Formula; Space group; Case; Theory; Remark; Result; expt.
PbSnO3 (lead metastannate); R-3, No. 148; -; DD-RSH-CAM; -; computed lowest direct bandgap 4.906 eV; PbSnO3 (Fd-3m): band gap = 2.8 eV (powder, UV-vis diffuse reflectance)
HgMgTe4Zn2; Amm2, No. 38; (010) biaxial strain, ε = +1%; HSE; -; "computed lowest direct bandgap 1.307 eV; ΔE vs. the undeformed cell 1.553 meV atom⁻¹; average in-plane normal stress (+ tensile, − compressive) 0.793 GPa"; -
AsO16P2SbSc4; Immm, No. 71; ε = +2.4% along [010], all other strain components zero; HSE; -; "computed lowest direct bandgap 2.780 eV; median energy of optical excitations 10.55 eV"; -
C12H8AgN5O3; C2, No. 5; at 1 gigapascals; HISS; -; computed lowest direct bandgap 3.694 eV; -
Ba2Na2O2S4U; P-1, No. 2; (001) biaxial strain, ε = +3%; r²SCAN; -; computed lowest direct bandgap 1.501 eV; -
C3H9ClSn; P21/m, No. 11; at 2 gigapascals; TM; -; computed lowest direct bandgap 4.977 eV; -
thoreaulite (O6SnTa2); -; -; HSE; -; computed lowest direct bandgap 3.017 eV; -
C7H5N; Pc; -; HISS+SOC; -; "computed lowest direct bandgap 4.952 eV; hole effective mass m_h* harmonically averaged over directions 4.517 m0"; -
Cs4CdSc2Cl12; R-3m; +3.38% shear strain between [11-20] and [1-100]; DD-r2SCANH; -; computed lowest direct bandgap 6.685 eV; -
C5H4O3; P21/c, No. 14; -; DD-PBE0; -; computed lowest direct bandgap 6.574 eV; -
AgGaO8Se2; C2/m, No. 12; -; HSE12s; -; computed lowest direct bandgap 3.843 eV; -
C10H5ClF2P2OS; P-1, No. 2; -; HSE06+D3(BJ); -; computed lowest direct bandgap 3.039 eV; -
CsRbSn2O3; R-3m; +3.6% shear strain between [1-100] and [0001]; HSE; -; "computed lowest direct bandgap 1.819 eV; hole effective mass m_h* harmonically averaged over directions 0.271 m0; ΔE vs. the undeformed cell 1.455 meV atom⁻¹; τ_shear 0.505 GPa"; -
Bi4Sb2Te9; Cm, No. 8; -; PBEsol+D3; -; computed lowest direct bandgap 0.313 eV; -
La2S2Te; I4/mmm; -; DFT-LDA; -; computed lowest direct bandgap 1.084 eV; -
WSCl4 (tungsten sulfide tetrachloride); P-1, No. 2; -; DFT-LDA; -; computed lowest direct bandgap 1.517 eV; -
C17H15NO4; P1, No. 1; (001) biaxial strain, ε = -1%; rVV10; -; computed lowest direct bandgap 2.272 eV; -
Sr3WO6 (tristrontium tungstate); Fm-3m, No. 225; at 3 gigapascals; DFT-LDA; -; computed lowest direct bandgap 2.917 eV; -
CsSbSn; P63mc, No. 186; -; LDA (VWN); -; computed lowest direct bandgap 0.379 eV; -
CdMg2Se5Zn2; I-4m2, No. 119; -; B3PW91; -; computed lowest direct bandgap 2.930 eV; -
CsGaTe2; Ama2, No. 40; +2.25% [100]/[001] shear strain; HLE17; -; computed lowest direct bandgap 1.988 eV; -
N8Si3Zr3; R3, No. 146; -; HSE; -; computed lowest direct bandgap 3.610 eV; -
AuBiTe; C2/c, No. 15; -; HSE; -; computed lowest direct bandgap 0.883 eV; -
Rb2MnF6 (dirubidium hexafluoromanganate); P63mc, No. 186; spins antiparallel between neighbouring (0001) planes; r2SCANh; -; "computed lowest direct bandgap 4.990 eV; maximum local spin moment 2.839 Bohr magnetons"; -
Cd5Se3Te4Zn2; R3m, No. 160; +3.38% [1-100]/[11-20] shear strain; r²SCAN; -; computed lowest direct bandgap 0.545 eV; -
cubic LaAlO3; Pm-3m; -1% biaxial strain in the (001) plane; LDA (VWN); -; computed lowest direct bandgap 3.409 eV; unstrained LaAlO3 (R-3c): band gap = 5.6 eV (single crystal, optical measurement)
BrClIY; P-1, No. 2; ε = +1% along [010], all other strain components zero; HSE06+D3(BJ); -; "computed lowest direct bandgap 3.683 eV; hole effective mass m_h* harmonically averaged over directions 3.767 m0"; -
C20H18; C2, No. 5; (001) biaxial strain, ε = +1.2%; SCC-DFTB+LJ (tight binding); -; computed lowest direct bandgap 3.724 eV; -
Cs2Hg2Br2I3Cl; Pm; +1.6% uniaxial strain along [001]; SOGGA; doubtful: the cell may not be fully relaxed; computed lowest direct bandgap 2.168 eV; -
Al2InN4Sc; P3m1, No. 156; cell parameters taken from InGaAl2N4; evGW0@r2SCAN; -; computed lowest direct bandgap 3.017 eV; -
MgO4SnZn2; Pmm2, No. 25; -; HSE; -; computed lowest direct bandgap 2.238 eV; -
B2Cl3I3; P-6; at 1.5 GPa; HSE06+D3; -; computed lowest direct bandgap 3.599 eV; -